Compound & Space group & System & lab value & Theory & Result \\
\hline
Co5Ni4Mn & P3m1 & - & - & DFT (PBEsol) & lattice constant a 2.451 Å; cell parameter along the c axis 19.86 Å; calculated density 9.396 g/cm3; average nearest-neighbor distance 2.423 Å; d_min(Co–first shell) 2.369 Å; d_max from Co to its first coordination shell 2.462 Å \\
Ga4Eu & I4/mmm & - & a = 4.389, c = 10.648 Å (BaAl4-type tetragonal, single crystal, 30 K, single-crystal TOF neutron diffraction) & DFT (PBE) & lattice constant a 4.431 Å; cell parameter along the c axis 10.62 Å; calculated density 6.865 g/cm3; average nearest-neighbor distance 2.719 Å; d_min(Eu–first shell) 3.371 Å; d_max from Eu to its first coordination shell 3.457 Å \\
Ca2Sb & I4/mmm & - & a = 4.69, c = 16.39 Å (tetragonal); Ca2Sb (I4mm): density = 3.65 g/cm³ (single crystal) & DFT (PBEsol) & lattice constant a 4.708 Å; cell parameter along the c axis 16.58 Å; calculated density 3.650 g/cm3; average nearest-neighbor distance 3.173 Å \\
Mn2Sc3Si3 & Cmcm & - & - & DFT (PBE) & lattice constant a 3.907 Å; lattice parameter b 10.41 Å; cell parameter along the c axis 12.94 Å \\
Fe2Te3O9 & P63/m & - & - & PBE+U & lattice constant a 8.346 Å; cell parameter along the c axis 7.551 Å \\
ordered ZnSe0.5Te0.5 & Pm & - & - & DFT (PBEsol) & lattice constant a 7.148 Å; lattice parameter b 4.142 Å; cell parameter along the c axis 10.12 Å; calculated density 5.609 g/cm3; average nearest-neighbor distance 2.502 Å \\
NbTiN2 & C2/m & -0.8% [100] uniaxial strain & - & DFT-LDA & lattice constant a 15.52 Å; lattice parameter b 3.016 Å; cell parameter along the c axis 5.264 Å; calculated density 7.227 g/cm3; average nearest-neighbor distance 2.109 Å; d_min(Ti–first shell) 2.070 Å \\
Ni4MnCo2Fe & P-4m2 & - & - & DFT (PBEsol) & lattice constant a 3.514 Å; cell parameter along the c axis 6.892 Å; calculated density 9.041 g/cm3; average nearest-neighbor distance 2.451 Å \\
ordered Al0.5Ga0.5As & P-4m2 & (001)-plane biaxial strain: +1.6% & - & DFT (PBEsol) & lattice constant a 4.079 Å; cell parameter along the c axis 16.71 Å; calculated density 4.417 g/cm3; average nearest-neighbor distance 2.469 Å; d_min(Ga–first shell) 2.467 Å; d_max from Ga to its first coordination shell 2.471 Å \\
Ni2Pt7Tm2Ge3 & C2/c & - & - & DFT (PBE) & lattice constant a 13.23 Å; lattice parameter b 7.692 Å; cell parameter along the c axis 10.01 Å; cell angle beta (conventional cell) 116.9 degrees \\
NiPtCo6 & P-6m2 & - & - & DFT (PBEsol) & lattice constant a 5.031 Å; cell parameter along the c axis 4.032 Å; calculated density 11.41 g/cm3; average nearest-neighbor distance 2.446 Å; d_min(Pt–first shell) 2.515 Å; d_max from Pt to its first coordination shell 2.527 Å \\
NbKH3 & Pm-3m & (111)-plane biaxial strain: +1% & - & DFT (PBE) & lattice constant a 4.004 Å; calculated density 3.494 g/cm3; average nearest-neighbor distance 2.165 Å; d_min(H–first shell) 2.002 Å; d_max from H to its first coordination shell 2.002 Å; relative change in the (111) interplanar spacing -0.501 % \\